DFT results

* SrCaS4 (space group P2/c): SCAN+rVV10 V/N 24 Å³/atom
* ScPd₂Au (space group P4/mmm, No. 123): HSE06 hybrid DFT V/N 16 Å³/atom
* tungsten (W) (space group Pm-3n, No. 223), +0.75% biaxial strain in the (001) plane: GFN1-xTB (tight binding) V/N 18 Å³/atom [measured: unstrained W (Pm-3n): volume = 16.42 Å³/atom (diffraction)]
* VMoAs2 (space group P-3m1): HSE06 hybrid DFT V/N 15 Å³/atom
* BaPdGe₃ (space group I4mm, No. 107): vdW-DF-C09 V/N 22 Å³/atom
* SrMo₂SiGeC (space group P4mm, No. 99): r2SCAN meta-GGA V/N 17 Å³/atom
* Ni6In5Sn (space group R32): PET-OMAD-S (machine-learned potential) V/N 17 Å³/atom
* La₄Ga₂Si₅Ge (space group C2, No. 5): SevenNet-0 (machine-learned potential) V/N 22 Å³/atom
* Cu₃SbTe₂S₂ (space group Cmm2, No. 35): optPBE-vdW V/N 25 Å³/atom
* KLiMg₂As₂ (space group P4mm, No. 99): DFT-LDA V/N 23 Å³/atom
* Mg₃HgS₄ (space group P-43m, No. 215), -2.25% uniaxial strain along [001]: r2SCAN meta-GGA V/N 23 Å³/atom
* Cd₂BiSbO₆ (space group R-3, No. 148): r²SCAN+rVV10 V/N 14 Å³/atom
* MgCd₂S₂Se (space group Imm2, No. 44): r²SCAN-L V/N 26 Å³/atom
* Sc5N4 (space group R-3m): r²SCAN+D3(BJ)-ATM V/N 13 Å³/atom
* gallium (Ga) (space group Cmcm, No. 63): PET-OMAD-S (machine-learned potential) V/N 18 Å³/atom [measured: volume = 18.68 Å³/atom (257 K, diffraction)]
* MgSc₂SnN₄ (space group I-42m, No. 121): r2SCAN meta-GGA V/N 14 Å³/atom
* cadmium sulfide (CdS) (space group P6₃mc, No. 186), at 1.5 GPa: DFT (PBEsol) V/N 24 Å³/atom [measured: CdS (F-43m) at ambient pressure: volume = 24.81 Å³/atom (diffraction)]
* Ta₃TiV₂Cu₂ (space group Pmm2, No. 25): BEEF-vdW V/N 16 Å³/atom
* A15 Ta₃Sn: r²SCAN-L V/N 19 Å³/atom [measured: volume = 18.36 Å³/atom (diffraction)]
* Mg₂Mn₅Se₂Te₅ (space group R3m, No. 160): DFT (PBEsol) (remark: not the ground state) V/N 29 Å³/atom
* rock-salt lead telluride (space group Fm-3m, No. 225), +0.75% uniaxial strain along [110]: WC V/N 34 Å³/atom [measured: unstrained PbTe (Fm-3m): volume = 33.61 Å³/atom (298 K, diffraction)]
* MgZn₂In₂Se₆ (space group P1, No. 1), -2% biaxial strain in the (100) plane: MACE-MPA-0 (machine-learned potential) V/N 27 Å³/atom
* Nb4Rh4Bi3Sb (space group P-43m): r²SCAN+rVV10 V/N 20 Å³/atom
* In₃Ga₂As₂Sb₃ (space group R3m, No. 160): r²SCAN+SOC V/N 30 Å³/atom
* FeCoPt₂ (space group P4/mmm, No. 123): EAM (force field) V/N 13 Å³/atom
* K₃RbS₂ (space group P-4m2, No. 115), at 0.5 GPa: r2SCAN meta-GGA V/N 34 Å³/atom
* Ta2O5 (space group Cmmm), +3.6% biaxial strain in the (100) plane: vdW-DF-cx V/N 15 Å³/atom [measured: unstrained Ta2O5 (Pmmm): volume = 12.73 Å³/atom (diffraction)]
* TlIn₃H₄S₄ (space group P1, No. 1): r²SCAN+D3(BJ) V/N 23 Å³/atom
* CaHgF4 (space group P4/mmm): DFT-LDA V/N 13 Å³/atom
* Pt₂Al (space group Fm-3m, No. 225): HSE06 hybrid DFT V/N 16 Å³/atom
* Pt6CdAg3 (space group Pm): r2SCAN meta-GGA V/N 16 Å³/atom
* V₂PdAgS₄ (space group P-3m1, No. 164): r²SCAN+SOC V/N 17 Å³/atom